Simulation summary

Formula & Space group & System & Theory & Remark & Result & expt. \\
\hline
two-dimensional TiOF2 monolayer with the NbOI2-type lattice & - & with no polar displacement, on its own relaxed lattice & DFT (LDA) & not checked against measurements; the polar form is unstable & energy relative to the polar form 69.07 meV per 8-atom cell & - \\
cleavage of the Si–Si bond in the Si cluster model Si(OH)3-SiH2F by aqueous F⁻ & - & with 3 extra explicit water molecules and 1 M etchant, via an associative route & PBE0-D3(BJ)/SMD//B3LYP-D4 & this method missed its lab check; the change with temperature is unreliable & log10 of the Eyring rate per bond in s⁻¹ (80 °C, 1 mol/L of etchant) 3.6 & - \\
Ir(C2H4)2Cp adsorbed on Ir(100) & - & - & rev-vdW-DF2 & this method missed its lab check on binding energies & harmonic free energy of adsorption at 10 Pa (200 °C) -0.29 eV; harmonic free energy of adsorption at 10 Pa (300 °C) -0.02 eV; harmonic free energy of adsorption at 10 Pa (400 °C) 0.25 eV & - \\
H2O* dissociating to OH* + H* on Ru(10-15) at 2.4 Me-amd/nm² & - & 1.69 nm² cell, Me-amd: N,N'-dimethylacetamidinate & rev-vdW-DF2 & not checked against measurements & reaction energy (each species adsorbed separately) -0.69 eV & - \\
CaAg2 & Imma & - & RPBE & - & lattice constant a 4.8135 Å; lattice constant b 7.4494 Å; lattice constant c 8.3482 Å & a = 4.68, b = 7.26, c = 8.14 Å (diffraction, on the paper's own axes) \\
amorphous InGaO_x (In/Ga = 2/1) & - & 13 O atoms (those within 4 Å of the defect) at an O vacancy (charge +2; the missing O was bonded to 2 In and 1 Ga; nearest metals Ga at 2.6 Å, In at 2.6 Å, In at 2.8 Å, In at 3.2 Å and In at 3.4 Å) & DFT (r2SCAN) & not checked against measurements; a learned potential made the glass; includes a lasting rearrangement of the glass; without the cell's charged background, about 0.2 eV higher per unit of positive charge & mean initial-state O 1s binding-energy shift (relative to the same atoms without the defect) 0.12 eV & - \\
C_O with added H near the a-HfO2/a-InGaZn4O7 interface & - & a-HfO2 side of interface 1, d = 0.2 Å & HISS & one site in one model; a metastable level in HSE06; the glass itself may hold the carrier; the passivant doesn't stay bonded at the defect; includes a wider rearrangement of the stack; the same calculation in HSE06 missed its lab check & transition level above valence band of amorphous InGaZn4O7 (+4/+3) 3.04 eV; transition level above valence band of amorphous InGaZn4O7 (+2/+1) 3.05 eV & - \\
monoclinic Ga2O3 & - & Ca_Ga-Vac_Ga complex, charge -1, spin 1/2, on the Ga site with 4 O at a mean 1.84 Å and the Ga site with 6 O at a mean 2.00 Å, about C1 symmetry, nucleus: Ga with 6 O at 1.93 to 2.18 Å, 2.18 Å from the atom with the most spin & r²SCAN on HSE06 geometries & the isotropic part lacks core polarization; in a test radical the isotropic part was over 25% off the all-electron value & isotropic ⁶⁹Ga hyperfine coupling a -14.0 MHz; axial ⁶⁹Ga hyperfine coupling b (A∥ = a + 2b) 1.70 MHz & - \\
α-cristobalite SiO2(101) with 4.9 single silanols per nm² & - & band of the umbrella of CH3 bonded to Si (3 modes per cell) at the reacting site before the step O-SiMe3* + WF6 → O-WF5* + SiMe3F (earlier: SiMe3(NMe2) binds at O-H and loses NMe2 as HNMe2), 1.6 nm² cell & rev-vdW-DF2 & not checked against measurements & infrared intensity (per cell, field normal to the surface) 17 km/mol & - \\
zinc-blende CdTe & F-43m & Cr on Cd's site, net spin 3 μB at charge +1 and 4 μB at charge 0 & DD-r²SCAN + one-dimensional multiphonon theory with HSE06 coupling & from an extrapolated curve; near or past the s-wave limit, so it only shows fast capture; such values missed their lab check badly, and real capture can be far faster & direct multiphonon capture cross-section at 300 K (hole capture at charge 0) 6.8e-14 cm² & - \\
zinc-blende ZnSe & F-43m & Fe on Zn's site, net spin 5 μB at charge +1 and 4 μB at charge 0 & DFT (r2SCAN) & such barriers missed their lab check, and real ones can be far lower & classical capture barrier from the configuration-coordinate curves (electron capture at charge +1) 1.66 eV; Marcus capture barrier (electron capture at charge +1) 1.93 eV; classical capture barrier from the configuration-coordinate curves (hole capture at charge 0) 0.08 eV; Marcus capture barrier (hole capture at charge 0) 0.06 eV & - \\
amorphous In-Ga-Zn-O (In:Ga:Zn = 2:3:1) & - & Zn atom (bonded to 5 O; to 4 O without the defect; 3.53 Å from the defect) at interstitial H (charge +1; as a hydroxyl; nearest metals Ga at 2.4 Å, Ga at 2.5 Å, Ga at 2.6 Å, In at 2.8 Å and Zn at 2.8 Å) & LAK on r²SCAN geometries & such values missed their lab check; a learned potential made the glass & quadrupole coupling C_Q of ⁶⁷Zn 10.9 MHz & - \\
an extra O atom in amorphous Ni50Zr50 & - & mean over cells & r²SCAN on a learned potential's geometries & a learned potential made the glass; too high, as those sites weren't relaxed in DFT & median energy of its other sites above the most stable 1.70 eV & - \\
amorphous In-Ga-Zn oxide (In:Ga:Zn = 5:1:3) & - & In atom (neighbours O at 2.14, 2.14, 2.14, 2.26, 2.33 and 2.45 Å; nearest metal Zn at 3.06 Å; 2.08 Å from the defect) at an O vacancy (charge +2; the missing O was bonded to 2 In and 2 Zn; nearest metals In at 2.1 Å, Zn at 2.4 Å, In at 2.5 Å, Zn at 2.7 Å and Zn at 2.9 Å) & HSE06 ΔSCF on r²SCAN geometries & not checked against measurements; a learned potential made the glass; includes a lasting rearrangement of the glass; without the cell's charged background, about 0.2 eV higher per unit of positive charge & core-level In 3d binding-energy shift (relative to its element's mean in the defect-free film) 0.29 eV & - \\
amorphous GaZnO_x (Ga/Zn = 1/1) & - & O atom (bonded to 1 Ga and 2 Zn; 3.08 Å from the defect) at interstitial H (charge -1; as H on metal; nearest metals Zn at 1.7 Å, Zn at 1.7 Å, Zn at 3.2 Å, Ga at 3.3 Å and Ga at 3.3 Å) & LAK on r²SCAN geometries & such values missed their lab check; a learned potential made the glass; usually not the lowest form at this charge & quadrupole coupling C_Q of ¹⁷O 4.97 MHz & - \\
CdTe (F-43m) with N replacing 6.25% of the Te atoms (9.0×10²⁰ cm⁻³) & - & regular array of uncharged dopant atoms, r2SCAN+rVV10-optimized cell of the undoped host, spin-orbit effects omitted & DFT (r2SCAN) & the same calculation in HSE06 missed its lab check & rise of the absorption edge 0.007 eV; optical effective mass of the holes 0.702 m_e; unscreened plasma energy 1.33 eV & - \\
amorphous GaZnO_x (Ga/Zn = 1/5) & - & Zn atom (bonded to 4 O; 3.60 Å from the defect) at an O vacancy (charge 0; the missing O was bonded to 4 Zn; nearest metals Zn at 1.3 Å, Zn at 1.7 Å, Zn at 1.8 Å, Zn at 2.9 Å and Zn at 3.5 Å) & DFT (r2SCAN) & not checked against measurements; a learned potential made the glass; with the core hole its sign may differ & initial-state Zn 1s binding-energy shift (relative to its element's mean in the defect-free film) 0.08 eV; initial-state Zn 1s binding-energy shift (relative to the same atom without the defect) 0.02 eV & - \\
Ta & Im-3m, no. 229 & randomly placed W atoms on Ta sites, concentration of 6.0 per 100 host sites, no thermal vibrations, isotropic average & PBEsol + Kubo-Greenwood & - & residual resistivity 3.1 μΩ cm; residual resistivity per defect concentration 0.52 μΩ cm per % of sites & - \\
amorphous InGaO_x (In/Ga = 1/1) & - & In atom (bonded to 6 O at 2.06 to 2.40 Å), pristine, quenched model 8 & HSE06 on r²SCAN geometries & such values missed their lab check, which had only other elements; a learned potential made the glass & quadrupole coupling C_Q of ¹¹⁵In -231 MHz & - \\
CMo & P-6m2, no. 187 & iridium diffusion via vacancies, C-site substitutional–vacancy pair, vacancy also on the C site & PBEsol on r²SCAN geometries & not checked against measurements; may not be converged with the cell's size; the host rearranges differently round the pair and the lone vacancy & solute-vacancy binding energy (positive if they attract) 1.26 eV & - \\
zinc-blende GaAs & F-43m & As on Ga's site next to Te on As's site, charge 0, spin 1/2, about C3v symmetry, nucleus: Ga with 4 As at 2.44 to 2.45 Å, 7.13 Å from the atom with the most spin, mean of 3 alike & DD-PBE0 on HSE06 geometries & rough, as it's sensitive to the k-mesh; the isotropic part lacks core polarization & isotropic ⁶⁹Ga hyperfine coupling a 34.3 MHz; axial ⁶⁹Ga hyperfine coupling b (A∥ = a + 2b) 1.51 MHz & - \\
AlNTi2 & P6_3/mmc, no. 194 & platinum diffusion via vacancies, Al-site substitutional–vacancy pair, vacancy also on the Al site & PBEsol on r²SCAN geometries & not checked against measurements; activation energies built on it missed their lab check & migration barrier (within the (001) plane) 0.84 eV; top of the highest hop in which the guest moves (above the lowest guest-vacancy pair) 0.79 eV & - \\
wurtzite GaN & P63mc & interstitial Pt, charge +3, spin 1/2, about C1 symmetry, nucleus: Ga with 4 N at 1.82 to 2.22 Å, 1 Pt at 2.40 Å and 2 Ga at 2.63 to 2.73 Å, 2.4 Å from the atom with the most spin & hybrid DFT (HSE06) & this charge is never the stable one; the isotropic part lacks core polarization & principal ⁶⁹Ga hyperfine value (smallest in size) -64.1 MHz; principal ⁶⁹Ga hyperfine value (middle in size) -73.3 MHz; principal ⁶⁹Ga hyperfine value (largest in size) -79.5 MHz & - \\
tetragonal (P42/nmc) phase of Hf0.5Zr0.5O2 doped with Li on 6.25% of cation sites, with 4.69% of the O sites vacant for charge compensation & - & zero external stress, random alloy modelled by one Hf15Zr15Li2O61 SQS & DFT (LDA) & not checked against measurements; the tetragonal cell is distorted, and is tetragonal only on average; the cell is held, and may deform if free; the atoms moved further after the cell was relaxed, which leaves some stress; nearer to cubic than to tetragonal & mean optical permittivity 5.15 & - \\